Simulation summary

formula & symmetry & method & volume [Å³ per atom] & measured \\
\hline
CdP₂H & C2/c & r2SCAN & 17.9 & - \\
NiIrSn₃ & Pnma & r2SCAN & 19.8 & - \\
La₃Bi₅O₈I₈ & Cmm2 & r2SCAN+rVV10 & 25.2 & - \\
Y2WO6 & P212121 & r2SCAN & 13.0 & volume = 12.98 Å³/atom (diffraction) \\
LiBa₂AlO₄ & Cmc2₁ & r2SCAN & 17.9 & - \\
Cs7InAs8S16 & P1 & r2SCAN+rVV10 & 29.9 & - \\
BaSrSiO₄ & P2₁/c & r2SCAN & 14.8 & - \\
HgCdTeSe & I2₁2₁2₁ & r2SCAN+rVV10 & 31.6 & - \\
Ti₄Cd₃ZnB₇ & Cmcm & r2SCAN & 11.7 & - \\
Sc₂Zr₇N₁₀ & R3̄m & r2SCAN & 12.1 & - \\
PbYO₂ & R3̄m & r2SCAN & 18.3 & - \\
MgZnO₂ & P4/mmm & r2SCAN & 9.5 & - \\
LiCa15In31GeO64 & R3m & r2SCAN & 14.2 & - \\
Li₂HgSnTe₄ & I4̄2m & r2SCAN+rVV10 & 32.2 & - \\
NaBa₄AgAs₂Te₂ & Pmmn & r2SCAN+rVV10 & 34.2 & - \\
W2Ge3Si & P4mm & r2SCAN & 14.6 & - \\
PbSc₇In₇TiF₄₈ & P1 & r2SCAN0 & 15.8 & - \\
Mn3SnBi & Pnma & r2SCAN+rVV10 & 19.6 & - \\
Mg₂AlGe₂P₅ & P2₁ & r2SCAN & 21.8 & - \\
CsNa₂BO₃ & Pmmn & r2SCAN & 19.9 & - \\
Cs₂TeSe₃ & P2₁3 & r2SCAN+rVV10 & 35.4 & - \\
CuFeMo₂O₈ & C2/c & HSE06 & 14.4 & - \\
Li₈Hf₁₆N₂₁ & C2/m & r2SCAN & 10.9 & - \\
Zr₃Ta₂AlC & Fd3̄m & PBEsol & 17.6 & - \\
HfZrSe₄ & P3̄m1 & r2SCAN+rVV10 & 25.4 & - \\
In₃AlO₆ & R3̄ & HSE06 & 11.8 & - \\
AgMo₃O₁₀ & Pnna & r2SCAN+U & 20.3 & - \\
TiVGa6 & P4/mmm & r2SCAN+rVV10 & 14.8 & - \\
La₈Ga₁₆O₃₅Se & Cm & r2SCANh & 13.7 & - \\
MoOsB₄ & Pmmn & r2SCAN & 9.2 & - \\
Ca₂Dy₁₅I₁₆Cl₃₁ & P1 & optB86b-vdW & 33.8 & - \\
Sr₃P₂ (strontium phosphide) & Ia3̄ & r2SCAN & 36.1 & - \\